Calculated properties

Al<sub>2</sub>CoIr in P4/mmm, +0.8% uniaxial strain along [100]
functional: GGA-PBEsol
cell volume per atom: 12.4 Å³ per atom

BiSbSeTe<sub>2</sub>, 2D sheet, +1.5% biaxial strain in its plane
functional: GGA-PBE
remark: doubtful
electron affinity χ: 4.80 eV

tungsten digermanide (WGe<sub>2</sub>) in P6<sub>2</sub>22
functional: r²SCAN
DOS near E<sub>F</sub> (about ±0.2 eV): 0.244 states/eV per atom
Hill shear modulus: 109.0 GPa
VRH Young's modulus: 274.2 GPa
C11: 317.5 GPa
C12: 83.28 GPa
C13: 134.6 GPa

layered hexagonal scandium nitride
functional: GGA-PBE
remark: doubtful
static relative permittivity: 34.8
experiment: ScN (Fm-3m): static permittivity 29.5 (film, spectroscopic ellipsometry)